At the DFT (r2SCAN) level, Ca2MgNP [#123] shows a ρ of 2.665 g/cm3, a mean nearest-neighbour (NN) spacing of 2.405 angstrom, a lattice parameter a of 4.750 angstrom, a c-axis lattice parameter of 4.127 angstrom and an average of the 12 shortest interatomic distances from the P site of 3.217 angstrom.

At the DFT-LDA level, Cd2Zn2S3Se [Cmm2] shows a volume per atom of 21.8 Å³ per atom.

At the r²SCAN+D3(BJ) level, ScIn2AuO6 [#2] (remark: doubtful: it includes the strain energy of another functional's geometry) shows a Sc3AuO6–In3AuO6 mixing energy (P-1 endmembers as reference) of 26.01 meV atom⁻¹.

At the DFT (PBEsol) level, Ca2Ge2TeSe3 [#6] shows a hole effective mass (harmonic mean over directions) of 0.500 m_e, a Voigt–Reuss–Hill shear modulus of 33.23 GPa, a Hill-averaged Young's modulus of 82.51 GPa, a frequency of the highest optical mode at Γ in the computed cell of 229.1 cm^-1, a CaGeTe2–CaGeSe2 mixing energy (R-3m endmembers as reference) of 15.44 meV atom⁻¹ and a Poisson's ratio (Voigt–Reuss–Hill average) of 0.241.

According to PET-OMat-S (machine-learned potential), Mg2NiZn [#225] (remark: without LO-TO splitting) has a top zone-centre optical mode of 277 cm^-1.

According to HSE12, ZnGa2GeN4 [#25] has a calculated E_g (direct) of 2.253 eV. When ZnGa2GeN4 (alloy, P63mc) is measured, the band gap is 3.02 eV.

At the B1WC level, Ba3Ca3BiSb2H3 [#155] shows a volume per atom of 27.7 Å³ per atom.

At the rev-vdW-DF2 level, lead tetrafluoride [#139] (+1.5% biaxial strain in the (001) plane, other dimensions held) shows a strain energy of 4.169 meV atom⁻¹ and a mean biaxial stress (tension positive) of 2.973 GPa.